First-principles data

We ran DFT-r2SCAN on double perovskite Ba2MgWO6 (Fm-3m) and found that its E_f is -3.02 eV atom⁻¹. When FeCo₃ (No. 187) is calculated with DFT-r2SCAN, the E_f is 0.07 eV atom⁻¹. We ran DFT-r2SCAN on Ta₃GaN (No. 63) and found that its E_f is -0.72 eV atom⁻¹. When Cs3Te22 (I4/m) is calculated with DFT-r2SCAN, the E_f is -0.28 eV atom⁻¹. We ran r²SCAN+U on CuMnCl3 (C2/c) and found that its E_f is -1.25 eV atom⁻¹. In experiments on FeAl (Pm-3m), the formation enthalpy is -50 kJ/mol (thermochemical measurement). When FeAl (P4/mmm) is calculated with revTPSS, the E_f is -0.29 eV atom⁻¹. We ran r²SCAN+rVV10 on CdPtSeO₆ (No. 163) and found that its E_f is -0.88 eV atom⁻¹. When antipovite (Cu₅O₂(PO₄)₂) is calculated with DFT-r2SCAN, the E_f is -1.44 eV atom⁻¹. We ran r²SCANh on Sr4Ge3O10 (Cmce) and found that its E_f is -2.54 eV atom⁻¹. We ran DFT-r2SCAN on ScFe6Ge4 (R-3m) and found that its E_f is -0.23 eV atom⁻¹. When Nb₁₄S₅ (No. 62) is calculated with DFT-r2SCAN, the E_f is -0.65 eV atom⁻¹. When ordered K₀.₁₂₅Na₀.₈₇₅AlSiO₄ (No. 1) is calculated with DFT-r2SCAN, the E_f is -2.98 eV atom⁻¹. When NaAlPH (No. 186) is calculated with DFT-r2SCAN, the E_f is -0.59 eV atom⁻¹. When CaAs₂O₆ (No. 162) is calculated with DFT-r2SCAN, the E_f is -1.94 eV atom⁻¹. When MnFe₃Ge₈ (No. 123) is calculated with DFT-r2SCAN, the E_f is 0.12 eV atom⁻¹. When ordered MgTe₀.₂₅Se₀.₇₅ (No. 121) is calculated with r²SCAN+rVV10, the E_f is -1.33 eV atom⁻¹.